DFT results

When Al1 B2 Ga2 N5 (#160) (under 9 GPa pressure) is calculated with vdW-DF3-opt2, the calculated band gap is 2.83 eV.

We ran DFT-PBEsol on YMnFeGe2 (yttrium manganese iron germanide) (#119) ((001) biaxial strain, ε = +0.75%) and found that its calculated band gap is 0.00 eV.

When C5H5NO3 (#2) is calculated with optPBE-vdW, the calculated band gap is 3.43 eV.

We ran rev-vdW-DF2 on SrMnCl4 (P2/m) (spins up-up-down) and found that its calculated band gap is 1.97 eV.

When Pb1 S3 Se2 Zn4 (#160) is calculated with CAM-B3LYP, the calculated band gap is 3.89 eV.

We ran MN12-SX on ZrNbC (zirconium niobium carbide) (#164) and found that its calculated band gap is 0.00 eV.

We ran B1WC on SnS2 (Fd-3m) (at 3 GPa) and found that its calculated band gap is 2.06 eV. In the lab, SnS2 (CdI2 type, P-3m1) at ambient pressure shows a band gap of 2.22 eV (single crystal, 300 K, indirect, allowed transitions, optical absorption).

When W3MoO12 (I4mm) is calculated with Hartree-Fock, the calculated band gap is 9.08 eV.

We ran DFT-HSE06 on Cl1 F1 H4 Rb6 (#12) (lattice parameters set to K6H4ClF values) and found that its calculated band gap is 4.43 eV.

We ran DFT-r2SCAN on the Al-Ni compound AlNi (#12) ((001) biaxial strain, ε = -3%) and found that its calculated band gap is 0.00 eV. Experimentally, unstrained AlNi (CsCl structure, Pm-3m) has a band gap of 0 eV (metallic, no gap).

We ran r2SCAN+rVV10 on α-MoCl4 (#12) (lattice parameters set to NbCl4 values) (remark: doubtful: the cells may be in different spin or electronic states, so their differences needn't come from the stated change) and found that its calculated band gap is 0.00 eV.

We ran DFT-r2SCAN on the Ag-Cu compound Ag9Cu (#12) (under 4 GPa pressure) and found that its calculated band gap is 0.00 eV.

We ran PBEsol+D3 on CdS (cadmium sulfide) (#186) and found that its calculated band gap is 1.10 eV. Measurements on CdS (F-43m) find a band gap of 2.5 eV.

We ran r2SCAN+rVV10 on PtAuSe2 (platinum gold selenide) (#10) and found that its calculated band gap is 0.00 eV.

When Mn2B (manganese boride) (#140) (under 8 GPa pressure) is calculated with TASK, the calculated band gap is 0.00 eV. In experiments on Mn2B (phase not stated) at ambient pressure, the band gap is 0 eV (a metal, no gap).

We ran rMGGAC on Mo2 Re2 S5 Se2 Te1 (#6) and found that its calculated band gap is 0.00 eV.